| compound | symmetry | case | theory | volume [Å³ per atom] | experiment |
|---|---|---|---|---|---|
| L21 NbNi₂Sn | - | - | GAM | 14.8 | volume 14.74 Å³/atom (diffraction) |
| Sc₃SiO | No. 221 | - | MACE-MPA-0 (machine-learned potential) | 16.4 | - |
| Cs₂ThBr₆ | No. 164 | - | PBEsol | 37.7 | - |
| PbSiO₃ | No. 221 | -1.5% equibiaxial strain in (001) | PET-OMat-S (machine-learned potential) | 10.4 | unstrained PbSiO3 (P2/c): volume 14.93 Å³/atom (diffraction) |
| B4N3As | P3m1 | -1.2% biaxial strain in the (0001) plane | GFN1-xTB (tight binding) | 7.6 | - |
| Y₃TaN₄ | No. 65 | - | PET-OMAD-S (machine-learned potential) | 12.9 | - |
| InGaS₂ | No. 160 | uniaxial strain ∥ [0001]: -0.5% | rVV10 | 24.6 | - |
| V₂Ir₃Sn | No. 123 | - | HSE06 | 14.5 | - |
| InHgF3 | Pm-3m | - | HSE06 | 19.0 | - |
| In₃AlN₃P | No. 8 | - | PBEsol | 16.1 | - |
| Cu₂AlSi₂ | No. 164 | - | r2SCAN+rVV10 | 14.4 | - |
| SnPt2Se6 | C2/m | - | r2SCAN+rVV10 | 23.5 | - |